Calculated properties

Calculations on Co2Ni3Si10 (I4/mmm, No. 139) (ε_biax = -1.5% in the (001) plane) with DFT (PBEsol) yield a lattice constant a of 3.722 Å, a lattice parameter c of 27.17 Å, a crystallographic density Dx of 5.070 g/cm3, a mean nearest-neighbor separation of 2.282 Å, a shortest Co nearest-neighbour distance of 2.261 Å and a longest Co–neighbour distance in the first coordination sphere of 2.314 Å.
Calculations on ReMnAl2Si2 (P-4m2, No. 115) with DFT (PBEsol) (remark: not the ground state) yield a crystallographic density Dx of 6.523 g/cm3, a mean nearest-neighbor separation of 2.474 Å, a lattice constant a of 3.956 Å, a lattice parameter c of 5.715 Å and a mean bond length between the Si site and its 10 nearest neighbours of 2.684 Å.
Calculations on Zn2SiGeN4 (Pc, No. 7) (ε_biax = +1% in the (001) plane) with DFT (PBEsol) yield a directionally averaged hole effective mass (harmonic mean) of 1.066 m_e, a strain energy Es of 2.481 meV/atom and a mean in-plane normal stress in the tension-positive convention of 3.804 GPa.
In the lab, CdS (F-43m) shows a band gap of 2.4 eV (zincblende, 300 K, direct). Calculations on zinc-blende CdS (F-43m) with HSE06@PBE yield a computed smallest direct gap of 1.896 eV.
With RPBE, we obtain for YMnSi (P4/nmm, No. 129) a magnetic moment of 0.65 Bohr magnetons per atom.
Measurements on IrSn (P63/mmc) find a volume of 19.05 Å³/atom (diffraction). With DFT (PBE), we obtain for NiAs-type IrSn an atomic volume of 19.9 Å³/atom.
With DFT (PBE), we obtain for TiCr2Ge6 (C222, No. 21) a lattice constant a of 4.827 Å, a lattice parameter b of 8.312 Å, a lattice parameter c of 6.672 Å, a crystallographic density Dx of 7.290 g/cm3, a mean nearest-neighbor separation of 2.591 Å and a shortest Ge nearest-neighbour distance of 2.566 Å.
With DFT (r2SCAN), we obtain for Lu2FeGa8 (P4/mmm, No. 123) an atomic volume of 17.0 Å³/atom.
Calculations on TaSiC2 (R3m) with PET-MAD-S 1.6 (machine-learned potential) yield an isotropic shear modulus μ (Hill approximation) of 105.4 GPa, a VRH Young's modulus of 270.3 GPa, an elastic tensor component C11 of 366.4 GPa, an elastic tensor component C12 of 88.28 GPa, an elastic tensor component C13 of 137.8 GPa and an elastic tensor component C33 of 411.0 GPa.
Calculations on Fe6Co2PtNi3 (Pm, No. 6) (ε_biax = +2.4% in the (001) plane) with DFT (PBE) yield an atomic volume of 11.9 Å³/atom.
Calculations on Mg2Cd4S3Se3 (P3m1, No. 156) with DFT (PBEsol) yield an atomic volume of 25.6 Å³/atom.
Calculations on MgZn2O3 (Imm2, No. 44) (+1.8% shear, axes [001] and [100]) with DFT (PBEsol) yield a strain energy Es of 0.765 meV/atom and a τ_shear of 1.177 GPa.